Co2HfSi2 (space group I4/mmm), Sb substituting for Co, 1 in 10
functional: DFT-r2SCAN
a-axis lattice constant: 3.723 angstrom
c lattice constant: 9.807 angstrom
mean dopant–neighbour distance over the 4 closest atoms: 2.511 angstrom
change in average atomic volume: 3.997 %

CoNiCu3 (space group I4mm)
functional: DFT-r2SCAN
a-axis lattice constant: 2.489 angstrom
c lattice constant: 17.95 angstrom
volumetric mass density: 9.212 g/cc
⟨d_NN⟩: 2.467 angstrom
shortest nearest-neighbor distance: 2.434 angstrom

AgCuZnSnSe4 (space group I-4)
functional: DFT-r2SCAN
a-axis lattice constant: 5.839 angstrom
c lattice constant: 11.58 angstrom

MgFe6P4 (space group P-6m2), Zn substituting for Fe (11-fold site), 8.33% Zn
functional: DFT-r2SCAN
remark: doubtful
a-axis lattice constant: 6.723 angstrom
c lattice constant: 3.380 angstrom
mean dopant–neighbour distance over the 11 closest atoms: 2.575 angstrom
change in average atomic volume: 8.723 %

SrLaAuSTe2 (space group Cmcm)
functional: DFT-r2SCAN
a-axis lattice constant: 4.415 angstrom
length of lattice vector b: 14.66 angstrom
c lattice constant: 10.92 angstrom

Ag7Al3 (space group Pm), gold dopant on a silver site (Au_Ag) (site 3 of 7), substitution level 1/28
functional: DFT-r2SCAN
a-axis lattice constant: 4.041 angstrom
length of lattice vector b: 4.063 angstrom
c lattice constant: 10.33 angstrom
mean dopant–neighbour distance over the 12 closest atoms: 2.885 angstrom
change in average atomic volume: 0.000 %

Sc2Fe3Ir (space group R-3m), cobalt dopant on an iron site (Co_Fe), substitution level 1/12
functional: DFT-PBEsol
a-axis lattice constant: 4.834 angstrom
c lattice constant: 12.59 angstrom
mean dopant–neighbour distance over the 6 closest atoms: 2.461 angstrom
change in average atomic volume: -0.183 %

Ni5Al (space group P-62m)
functional: DFT-r2SCAN
a-axis lattice constant: 4.313 angstrom
c lattice constant: 4.035 angstrom
volumetric mass density: 8.187 g/cc
⟨d_NN⟩: 2.465 angstrom
shortest nearest-neighbor distance: 2.455 angstrom

La3GaO (space group C2/m)
functional: DFT-r2SCAN
a-axis lattice constant: 13.79 angstrom
length of lattice vector b: 4.420 angstrom
c lattice constant: 9.682 angstrom

Ba3RhC3N3 (space group P63/m)
functional: DFT-r2SCAN
a-axis lattice constant: 9.270 angstrom
c lattice constant: 5.818 angstrom
volumetric mass density: 4.548 g/cc
⟨d_NN⟩: 1.755 angstrom
shortest nearest-neighbor distance: 1.226 angstrom
observed: a = 9.233, c = 5.816 Å (293 K, synchrotron powder diffraction)

Hf3Zr2Ge3 (space group P63/mcm), Ti substituting for Zr, 1 in 8
functional: DFT-r2SCAN
a-axis lattice constant: 7.985 angstrom
c lattice constant: 5.534 angstrom
mean dopant–neighbour distance over the 8 closest atoms: 2.772 angstrom
change in average atomic volume: -1.096 %

LaRh6Se8 (space group R-3), phosphorus dopant on a selenium site (P_Se) (3-fold site), substitution level 1/16
functional: DFT-r2SCAN
a-axis lattice constant: 9.365 angstrom
c lattice constant: 11.81 angstrom
mean dopant–neighbour distance over the 3 closest atoms: 2.252 angstrom
change in average atomic volume: -0.454 %

Bi4Ta2O11 (space group P-1), Ge substituting for Ta (site 2 of 2), 1 in 4
functional: DFT-HSE06
a-axis lattice constant: 6.540 angstrom
length of lattice vector b: 7.578 angstrom
c lattice constant: 9.856 angstrom
mean dopant–neighbour distance over the 6 closest atoms: 1.919 angstrom
change in average atomic volume: -3.700 %

ZrPt7Ge2 (space group I4/mmm)
functional: DFT-r2SCAN
a-axis lattice constant: 4.028 angstrom
c lattice constant: 20.28 angstrom
volumetric mass density: 16.17 g/cc
⟨d_NN⟩: 2.592 angstrom
shortest nearest-neighbor distance: 2.529 angstrom

TiIrCoAl (space group F-43m), ruthenium dopant on an iridium site (Ru_Ir), substitution level 1/8
functional: DFT-r2SCAN
a-axis lattice constant: 5.984 angstrom
mean dopant–neighbour distance over the 8 closest atoms: 2.574 angstrom
change in average atomic volume: -0.362 %

Ti3NbGe8 (space group C222), hafnium dopant on a titanium site (Hf_Ti) (site 2 of 2), substitution level 1/6
functional: DFT-r2SCAN
a-axis lattice constant: 8.669 angstrom
length of lattice vector b: 8.831 angstrom
c lattice constant: 5.054 angstrom
mean dopant–neighbour distance over the 10 closest atoms: 2.839 angstrom
change in average atomic volume: 1.451 %

Pb2SnSSe2 (space group Imm2)
functional: DFT-HSE06
a-axis lattice constant: 4.270 angstrom
length of lattice vector b: 6.051 angstrom
c lattice constant: 12.93 angstrom
volumetric mass density: 7.188 g/cc
⟨d_NN⟩: 2.929 angstrom
shortest nearest-neighbor distance: 2.900 angstrom

MgIrAgIn (space group F-43m)
functional: DFT-r2SCAN
a-axis lattice constant: 6.481 angstrom
volumetric mass density: 10.72 g/cc
⟨d_NN⟩: 2.806 angstrom
shortest nearest-neighbor distance: 2.806 angstrom

GaAsS3Se (space group P1)
functional: DFT-r2SCAN
a-axis lattice constant: 5.671 angstrom
length of lattice vector b: 5.779 angstrom
c lattice constant: 6.076 angstrom

BaSi2 (barium silicide) (space group P6/mmm)
functional: DFT-r2SCAN
a-axis lattice constant: 4.118 angstrom
c lattice constant: 5.116 angstrom
volumetric mass density: 4.277 g/cc
⟨d_NN⟩: 2.749 angstrom
shortest nearest-neighbor distance: 2.378 angstrom
observed: a = 4.39, c = 4.83 Å (diffraction); BaSi2 (orthorhombic BaSi2 type, Pnma): density = 3.54 g/cm³

K3TeH (space group Pm-3m)
functional: DFT-r2SCAN
a-axis lattice constant: 5.338 angstrom
observed: a = 5.359 Å (powder X-ray diffraction)

LaZn5Ga2 (space group Immm), tin dopant on a gallium site (Sn_Ga), substitution level 1/8
functional: DFT-r2SCAN
a-axis lattice constant: 4.122 angstrom
length of lattice vector b: 7.135 angstrom
c lattice constant: 9.874 angstrom
mean dopant–neighbour distance over the 7 closest atoms: 2.742 angstrom
change in average atomic volume: 1.838 %

Fe3Pt (space group Pm-3n)
functional: DFT-r2SCAN
a-axis lattice constant: 4.724 angstrom

MnFeBr4 (space group R-3m), sulfur dopant on a bromine site (S_Br) (next to 3 Mn), substitution level 1/16
functional: r²SCAN+rVV10
a-axis lattice constant: 3.747 angstrom
c lattice constant: 37.40 angstrom
mean dopant–neighbour distance over the 3 closest atoms: 2.396 angstrom
change in average atomic volume: -1.355 %